compound	symmetry	system	expt.	functional	volume [Å³/atom]
As1 In2 Sb1	P4̄m2	-	-	DFT-PBEsol	31.4
cubic CaSiO₃ perovskite	-	-1.5% uniaxial deformation along [001]	unstrained CaSiO3 (P-1): volume 12.56 Å³/atom (diffraction)	PBEsol+D3	9.0